{"formula": "Sr2AuBi", "sg": "#225", "case": "(110) slab, film thickness 5.6 Å", "xc": "HSE12s", "theoretical E_g^dir [eV]": 0.881}
{"formula": "Hg2ZnSTe2", "sg": "#119", "case": "(100) slab, film thickness 8.7 Å", "xc": "DFT-PBEsol", "theoretical E_g^dir [eV]": 0.624}
{"formula": "GaAlS3", "sg": "#62", "case": "(010) slab, film thickness 7.1 Å", "xc": "DFT-r2SCAN", "theoretical E_g^dir [eV]": 3.224}
{"formula": "SrO3", "sg": "#41", "case": "(100) slab, film thickness 11.7 Å", "xc": "sX-LDA", "theoretical E_g^dir [eV]": 4.470}
{"formula": "Pb3Sn2STe4", "sg": "#160", "xc": "DFT-HSE06", "theoretical E_g^dir [eV]": 0.847}
{"formula": "B7N4P3", "sg": "#8", "xc": "HSE06+D3", "theoretical E_g^dir [eV]": 1.494}
{"formula": "In4GaAs5", "sg": "#119", "xc": "DFT-HSE06", "theoretical E_g^dir [eV]": 0.426, "measured": "In0.8Ga0.2As (alloy, zinc blende, F-43m): band gap = 0.51 eV (film, 300 K, photoluminescence)"}
{"formula": "magnesium ditelluride", "sg": "#58", "xc": "DFT-HSE06", "theoretical E_g^dir [eV]": 1.501}
{"formula": "Mg3MoN4", "sg": "#12", "case": "(001) slab, film thickness 12.1 Å", "xc": "HISS", "theoretical E_g^dir [eV]": 3.736}
{"formula": "Hf3Pt2Se10", "sg": "C2/m", "case": "sheet, 2 layers", "xc": "HSEsol", "theoretical E_g^dir [eV]": 1.285}
{"formula": "In3GaAlSb5", "sg": "#44", "case": "(100) slab, film thickness 6.8 Å", "xc": "HISS", "theoretical E_g^dir [eV]": 1.072}
{"formula": "K4BeP2", "sg": "#166", "case": "(11-20) slab, film thickness 11.0 Å", "xc": "DFT-r2SCAN", "theoretical E_g^dir [eV]": 0.981}
{"formula": "ScIn3S6", "sg": "P21/m", "case": "(010) surface, 3.8 Å film", "xc": "DFT-HSE06", "theoretical E_g^dir [eV]": 2.677}
{"formula": "Cd3SeTe2", "sg": "#9", "case": "(010) slab, film thickness 6.7 Å", "xc": "DFT-r2SCAN", "theoretical E_g^dir [eV]": 1.797}
{"formula": "WSb2S", "sg": "#12", "case": "(110) slab, film thickness 12.5 Å", "xc": "DFT-HSE06", "remark": "doubtful: the gap is so narrow that the bands may be crossed or inverted", "theoretical E_g^dir [eV]": 0.353}
{"formula": "lithium metaplumbate", "sg": "#15", "case": "(010) slab, film thickness 13.9 Å", "xc": "HSEsol", "theoretical E_g^dir [eV]": 2.598}